{"compound": "MgNi₂O₃", "space_group": "Immm, orthorhombic", "method": "MACE-MPA-0 (machine-learned potential)", "Debye temperature (elastic) [K]": 640.9}
{"compound": "Ti₆GaSi", "space_group": "P6̄m2, hexagonal", "method": "PET-OMAD-S (machine-learned potential)", "lowest zone-centre optic mode frequency (negative when imaginary) [cm^-1]": 135.8}
{"compound": "VW3Se8", "space_group": "Pmm2", "method": "r²SCAN+D3(BJ)", "density of states within about 0.4 eV of the Fermi energy [states/eV per atom]": 0.279}
{"compound": "AgCu₂O₄", "space_group": "Imma, orthorhombic", "method": "r²SCAN", "density of states within about 0.4 eV of the Fermi energy [states/eV per atom]": 0.433}
{"compound": "C₁₀H₈BCl₂N₂", "space_group": "P1̄, triclinic", "method": "rVV10", "volume per atom [Å³/atom]": 10.8, "experiment": "volume = 11.18 Å³/atom (100 K, diffraction)"}
{"compound": "LuSe₅", "space_group": "Cmcm, orthorhombic", "system": "same cell size and shape as ScSe₅", "method": "HSE06+D3(BJ)", "theoretical bandgap energy [eV]": 0.00}
{"compound": "fct FePt", "method": "MACE-MPA-0 (machine-learned potential)", "remark": "without LO-TO splitting", "maximum zone-center phonon frequency (no LO-TO splitting) [cm^-1]": 198}
{"compound": "Y2C3N6", "space_group": "C2/m", "system": "+2.4% biaxial strain in the (001) plane, other dimensions held", "method": "r²SCAN", "mean NN distance [angstrom]": 1.433, "minimum first-shell coordination distance d_min of C [angstrom]": 1.215, "longest C–X distance (X = first-shell neighbor) [angstrom]": 1.245}
{"compound": "RuO₄", "space_group": "C2/c, monoclinic", "system": "biaxial ε_∥ = +2%, (001) plane", "method": "r²SCAN+D3(BJ)", "theoretical minimum direct energy gap [eV]": 2.663}
{"compound": "Ti2Au4Cd3", "space_group": "P-3m1", "method": "r²SCAN", "calculated density [g/cc]": 12.45, "mean NN distance [angstrom]": 2.826, "a-axis lattice constant [angstrom]": 4.634, "c [angstrom]": 8.755, "average distance from the Ti site to its 14 nearest neighbors [angstrom]": 3.048}
{"compound": "SnGe₂S₄Te₂", "space_group": "Cm, monoclinic", "method": "HSE", "theoretical bandgap energy [eV]": 0.00}
{"compound": "V₆CO₂", "space_group": "P3̄1m, trigonal", "method": "GGA-PBEsol", "volume per atom [Å³/atom]": 10.4}
{"compound": "TmCd3", "space_group": "Pm-3m", "method": "PBEsol+U", "net spin moment [μB per atom]": 0.29}
{"compound": "Y₃CoC₄", "space_group": "C2/m, monoclinic", "system": "same cell size and shape as Ca₃CoC₄", "method": "r²SCAN+rVV10", "density of states within about 0.2 eV of the Fermi energy [states/eV per atom]": 0.343}
{"compound": "CrV₂MoN₄", "space_group": "P3̄m1, trigonal", "system": "biaxial ε_∥ = +2%, (0001) plane", "method": "TPSS", "density of states within about 0.2 eV of the Fermi energy [states/eV per atom]": 0.390}
{"compound": "SrIrPb", "space_group": "P4/nmm, tetragonal", "system": "under 4 GPa", "method": "GGA-PBEsol", "a-axis lattice constant [angstrom]": 4.471, "c [angstrom]": 7.261, "calculated density [g/cc]": 11.14, "mean NN distance [angstrom]": 2.885, "average distance from the Sr site to its 8 nearest neighbors [angstrom]": 3.200}
{"compound": "Co₂PtCu", "space_group": "P4mm, tetragonal", "system": "same cell size and shape as Co₂NiCu", "method": "GGA-PBEsol", "net spin moment [μB per atom]": 0.79}
{"compound": "Co3Ti2Si", "space_group": "P-3m1", "method": "GGA-PBEsol", "net spin moment [μB per atom]": 0.43}
{"compound": "NbSeTe", "space_group": "P1, triclinic", "method": "rev-vdW-DF2", "volume per atom [Å³/atom]": 24.1}
{"compound": "Sr₂HgGe", "space_group": "Pm3̄m, cubic", "method": "LDA (VWN)", "remark": "doubtful: it includes the strain energy of another functional's geometry", "total energy with respect to the Fm3̄m-ordered phase [meV/atom]": 45.12}
{"compound": "Cd₃Dy", "space_group": "I4/mmm, tetragonal", "system": "uniaxially strained by +2.4% along [110], zero transverse strain", "method": "GGA-PBEsol", "net spin moment [μB per atom]": 0.00}
{"compound": "Ta3ReS6Se2", "space_group": "Imm2", "system": "+3% biaxial strain in the (010) plane", "method": "HSE06+D3(BJ)", "theoretical bandgap energy [eV]": 0.00}
{"compound": "Bi₂S₂ICl", "space_group": "P3m1, trigonal", "system": "same cell size and shape as Bi₂Se₂ICl", "method": "rev-vdW-DF2", "theoretical bandgap energy [eV]": 0.87}
{"compound": "Mg2SnS2Te", "space_group": "I4/mmm", "method": "r²SCAN", "volume per atom [Å³/atom]": 23.6}